DFT results

1. scheelite-type NaIO₄: r²SCAN+D4 static permittivity 8.1; vs observed: static permittivity 6.3 (scheelite structure, polycrystal, 298 K)
2. pyrochlore Y₂Ti₂O₇: r²SCAN+D4 energy of formation -3.70 eV/atom; vs observed: formation enthalpy -3874 kJ/mol (298 K)
3. L12 ZrRh3 (Pm-3m): HSEsol energy of formation -0.89 eV/atom
4. NaOsO₃ (Pnma): rVV10 calculated least direct gap 0.27 eV; vs observed: band gap 0.1 eV (extrapolated to 0 K, by optical conductivity)
5. Ca₃Fe₂Si₃O₁₂ (Ia-3d): r²SCAN+rVV10 elastic constant C33 290 GPa, elastic constant C44 82.7 GPa, elastic constant C66 82.7 GPa; vs observed: C44 85 GPa (andradite, garnet, single crystal, 298 K, 96 mol% andradite)
6. Hf2SnC MAX phase (P63/mmc): r²SCAN, Reuss's bound at 300 K bulk modulus 142 GPa; vs observed: bulk modulus 169 GPa (211 MAX phase, hexagonal, powder, 300 K, high-pressure energy-dispersive XRD in DAC)
7. orthorhombic CaZrO₃ (Pnma): PBEsol elastic constant C33 262 GPa, elastic constant C44 81.0 GPa, elastic constant C66 92.4 GPa
8. zinc blende BeS, single point on the r2SCAN geometry: G0W0 from r²SCAN calculated least direct gap 7.66 eV